PET-OMat-S (machine-learned potential) run on ScAgCuIn [F-43m], +1% biaxial strain in the (001) plane (remark: without LO-TO splitting) finished: highest optical phonon frequency at Γ = 201 cm^-1
PET-OMat-S (machine-learned potential) run on Ca2Au [Cmce], +1% uniaxial strain along [100] (remark: without LO-TO splitting) finished: highest optical phonon frequency at Γ = 171 cm^-1
GGA-PBEsol run on Mg2Y3Sn [P-3m1] (remark: without LO-TO splitting) finished: highest optical phonon frequency at Γ = 235 cm^-1
r²SCAN+D3(BJ) run on anatase TiO2 [I41/amd] (remark: without LO-TO splitting) finished: highest optical phonon frequency at Γ = 644 cm^-1; vs experiment: highest zone-centre phonon = 639 cm⁻¹ (anatase, powder, Raman)
MACE-MPA-0 (machine-learned potential) run on CrAu8 [I4/mmm] (remark: without LO-TO splitting) finished: highest optical phonon frequency at Γ = 163 cm^-1
r²SCAN run on Bi2GaO4F [C2/m] (remark: without LO-TO splitting) finished: highest optical phonon frequency at Γ = 541 cm^-1
HSE run on B11 TiAu [P4/nmm], +3.38% shear strain between [110] and [001] (remark: without LO-TO splitting) finished: highest optical phonon frequency at Γ = 307 cm^-1
SevenNet-l3i5 (machine-learned potential) run on Ti4C2GeCd [P-6m2] (remark: without LO-TO splitting) finished: highest optical phonon frequency at Γ = 555 cm^-1